Formula & Space group & System & Functional & Result & experimental value \\
\hline
Pb2BiSbSe5 & Cm & - & r2SCAN & mass per unit volume 6.770 g cm⁻³; mean distance to the closest neighbouring atom 2.776 angstrom; a-axis length 13.64 angstrom; b-axis lattice constant 5.976 angstrom; cell length c 9.598 angstrom; angle β between the conventional lattice vectors a and c 134.4 ° & - \\
AgMg6Sn & P4/mmm & - & r2SCAN & mass per unit volume 3.670 g cm⁻³; mean distance to the closest neighbouring atom 3.052 angstrom; a-axis length 4.382 angstrom; cell length c 8.776 angstrom; average of the 12 shortest interatomic distances from the Ag site 3.057 angstrom & - \\
N2Te & Fd-3m & - & r2SCAN & mass per unit volume 3.324 g cm⁻³; mean distance to the closest neighbouring atom 1.848 angstrom; average of the 4 shortest interatomic distances from the Te site 1.848 angstrom & - \\
GaNiZr4 & I422 & - & r2SCAN & mass per unit volume 7.075 g cm⁻³; mean distance to the closest neighbouring atom 2.747 angstrom; a-axis length 6.721 angstrom; cell length c 5.126 angstrom; average of the 10 shortest interatomic distances from the Ga site 2.783 angstrom & - \\
gamma′-AlPt3 & - & +0.8% biaxial strain in the (110) plane & r2SCAN & mass per unit volume 17.12 g cm⁻³; mean distance to the closest neighbouring atom 2.732 angstrom; d_min(Al–first shell) 2.732 angstrom; maximum first-shell bond length around aluminum 2.772 angstrom; perpendicular strain ε_⊥ along the (110) normal -0.649 % & unstrained AlPt3 (phase not stated): density = 17.453 g/cm³ (X-ray) \\
C2GaPTa4 & P-6m2 & - & r2SCAN & mass per unit volume 12.70 g cm⁻³; mean distance to the closest neighbouring atom 2.311 angstrom; a-axis length 3.223 angstrom; cell length c 12.33 angstrom; average of the 12 shortest interatomic distances from the Ga site 3.011 angstrom & - \\
TiC & P-6m2 & - & r2SCAN & mass per unit volume 4.624 g cm⁻³; mean distance to the closest neighbouring atom 2.210 angstrom; a-axis length 3.040 angstrom; cell length c 2.686 angstrom; average of the 6 shortest interatomic distances from the Ti site 2.210 angstrom & TiC (face centered cubic, Fm-3m): density = 4.92 g/cm³ \\
W2SiGe & Pmmm & - & r2SCAN & mass per unit volume 13.05 g cm⁻³; mean distance to the closest neighbouring atom 2.575 angstrom; a-axis length 3.254 angstrom; b-axis lattice constant 3.991 angstrom; cell length c 4.589 angstrom; average of the 12 shortest interatomic distances from the W site 2.810 angstrom & - \\
AsPS4Y6 & C2/m & - & r2SCAN & mass per unit volume 4.823 g cm⁻³; mean distance to the closest neighbouring atom 2.781 angstrom; a-axis length 20.52 angstrom; b-axis lattice constant 3.970 angstrom; cell length c 6.885 angstrom; angle β between the conventional lattice vectors a and c 109.6 ° & - \\
AgInSc & Amm2 & - & r2SCAN & mass per unit volume 7.103 g cm⁻³; mean distance to the closest neighbouring atom 2.878 angstrom; a-axis length 3.228 angstrom; b-axis lattice constant 4.729 angstrom; cell length c 8.198 angstrom; average of the 10 shortest interatomic distances from the In site 3.046 angstrom & - \\
NiRhSi2 & P4mm & - & r2SCAN & mass per unit volume 7.293 g cm⁻³; mean distance to the closest neighbouring atom 2.352 angstrom; a-axis length 3.180 angstrom; cell length c 4.905 angstrom; average of the 10 shortest interatomic distances from the Rh site 2.586 angstrom & - \\
Cu2GeTe3 & Imm2 & - & r2SCAN & mass per unit volume 6.012 g cm⁻³; mean distance to the closest neighbouring atom 2.566 angstrom; a-axis length 4.288 angstrom; b-axis lattice constant 12.65 angstrom; cell length c 5.932 angstrom; average of the 4 shortest interatomic distances from the Te site 2.594 angstrom & a = 4.212 Å (X-ray powder diffraction, on the paper's own axes); Cu2GeTe3 (tetragonal): density = 5.95 g/cm³ \\
Sn2PbSi5 & P-42m & - & r2SCAN & mass per unit volume 4.711 g cm⁻³; mean distance to the closest neighbouring atom 2.487 angstrom; a-axis length 5.917 angstrom; cell length c 5.891 angstrom; average of the 4 shortest interatomic distances from the Pb site 2.641 angstrom & - \\
Mo2Si6V & C222 & - & r2SCAN & mass per unit volume 5.817 g cm⁻³; mean distance to the closest neighbouring atom 2.499 angstrom; a-axis length 4.579 angstrom; b-axis lattice constant 7.954 angstrom; cell length c 6.449 angstrom; average of the 10 shortest interatomic distances from the Mo site 2.609 angstrom & - \\
BiGe2Hg2P3 & C2 & - & PBEsol & mass per unit volume 7.137 g cm⁻³; mean distance to the closest neighbouring atom 2.441 angstrom; a-axis length 12.70 angstrom; b-axis lattice constant 5.836 angstrom; cell length c 5.969 angstrom; angle β between the conventional lattice vectors a and c 116.8 ° & - \\
AlLiSe2 & P-4m2 & - & r2SCAN & mass per unit volume 3.492 g cm⁻³; mean distance to the closest neighbouring atom 2.434 angstrom; a-axis length 3.888 angstrom; cell length c 6.036 angstrom; average of the 4 shortest interatomic distances from the Al site 2.406 angstrom & - \\
ordered Sn0.5Si2Ge0.5C2 & Cm & - & r2SCAN & mass per unit volume 4.474 g cm⁻³; mean distance to the closest neighbouring atom 1.962 angstrom; a-axis length 17.39 angstrom; b-axis lattice constant 3.250 angstrom; cell length c 4.792 angstrom; angle β between the conventional lattice vectors a and c 105.5 ° & - \\
BiCoZr & F-43m & -1% uniaxial strain along [110] & r2SCAN & mass per unit volume 10.13 g cm⁻³; mean distance to the closest neighbouring atom 2.662 angstrom; d_min(Zr–first shell) 2.659 angstrom; maximum first-shell bond length around zirconium 2.690 angstrom; average lateral strain 0.299 % & - \\
Rb2NaBeF6 & Fm-3m & - & r2SCAN & mass per unit volume 3.874 g cm⁻³; mean distance to the closest neighbouring atom 2.045 angstrom; a-axis length 8.160 angstrom; average of the 6 shortest interatomic distances from the Be site 1.762 angstrom & - \\
AuPt2Zn & I-4m2 & - & r2SCAN & mass per unit volume 17.54 g cm⁻³; mean distance to the closest neighbouring atom 2.774 angstrom; a-axis length 4.020 angstrom; cell length c 7.647 angstrom; average of the 12 shortest interatomic distances from the Pt site 2.797 angstrom & - \\
Ag2Al2OS3 & Pc & - & HSE06 & mass per unit volume 4.030 g cm⁻³; mean distance to the closest neighbouring atom 2.129 angstrom; a-axis length 6.132 angstrom; b-axis lattice constant 6.527 angstrom; cell length c 9.635 angstrom; angle β between the conventional lattice vectors a and c 125.3 ° & - \\
ScIn3GaN5 & R3m & - & HSE06 & mass per unit volume 6.084 g cm⁻³; mean distance to the closest neighbouring atom 2.079 angstrom; a-axis length 3.444 angstrom; cell length c 42.19 angstrom; average of the 4 shortest interatomic distances from the Ga site 2.041 angstrom & - \\
AuCaMnSi2 & I-4m2 & - & r2SCAN & mass per unit volume 6.333 g cm⁻³; mean distance to the closest neighbouring atom 2.589 angstrom; a-axis length 4.195 angstrom; cell length c 10.38 angstrom; average of the 4 shortest interatomic distances from the Au site 2.534 angstrom & - \\
AuLaNaSb & F-43m & - & r2SCAN & mass per unit volume 7.438 g cm⁻³; mean distance to the closest neighbouring atom 3.266 angstrom; a-axis length 7.543 angstrom; average of the 8 shortest interatomic distances from the Sb site 3.266 angstrom & - \\
F6FeLa & Fm-3m & -0.8% biaxial strain in the (110) plane & HSE06 & mass per unit volume 3.328 g cm⁻³; mean distance to the closest neighbouring atom 1.978 angstrom; d_min(Fe–first shell) 1.923 angstrom; maximum first-shell bond length around iron 1.936 angstrom; perpendicular strain ε_⊥ along the (110) normal 0.789 % & - \\
L12 TaCo3 & Pm-3m & +0.75% biaxial strain in the (001) plane & r2SCAN & mass per unit volume 12.63 g cm⁻³; mean distance to the closest neighbouring atom 2.547 angstrom; d_min(Co–first shell) 2.547 angstrom; maximum first-shell bond length around cobalt 2.565 angstrom; perpendicular strain ε_⊥ along the (001) normal -0.686 % & unstrained TaCo3 (α, Cu3Au type, Pm-3m): density = 12.25 g/cm³ (X-ray density, metastable phase, X-ray diffraction) \\
ordered Mg0.5Zn0.5O & I4_1/amd & - & r2SCAN & mass per unit volume 5.311 g cm⁻³; mean distance to the closest neighbouring atom 2.099 angstrom; a-axis length 4.230 angstrom; cell length c 8.505 angstrom; average of the 6 shortest interatomic distances from the Zn site 2.130 angstrom & - \\
Au2CdPd & F222 & - & r2SCAN & mass per unit volume 14.78 g cm⁻³; mean distance to the closest neighbouring atom 2.890 angstrom; average distance d_avg from Au to the 12 nearest atoms 2.898 angstrom; average distance d_avg from Cd to the 12 nearest atoms 2.898 angstrom & - \\
Al2GaN4Y & P-42m & - & PBEsol & mass per unit volume 4.505 g cm⁻³; mean distance to the closest neighbouring atom 1.970 angstrom; a-axis length 4.601 angstrom; cell length c 4.678 angstrom; average of the 4 shortest interatomic distances from the Y site 2.172 angstrom & - \\
Heusler ScPd2In & Fm-3m & - & r2SCAN & mass per unit volume 8.885 g cm⁻³; mean distance to the closest neighbouring atom 2.828 angstrom; a-axis length 6.531 angstrom; average of the 8 shortest interatomic distances from the Sc site 2.828 angstrom & - \\
Cd3SSe2 & Cmc2_1 & - & PBEsol & mass per unit volume 5.418 g cm⁻³; cell length c 6.914 angstrom; average of the 4 shortest interatomic distances from the Cd site 2.597 angstrom & - \\
Al2Lu6O & Fm-3m & - & r2SCAN & mass per unit volume 9.403 g cm⁻³; mean distance to the closest neighbouring atom 2.523 angstrom; a-axis length 9.248 angstrom; first-shell ⟨d⟩ at the Lu site 2.310 angstrom & - \\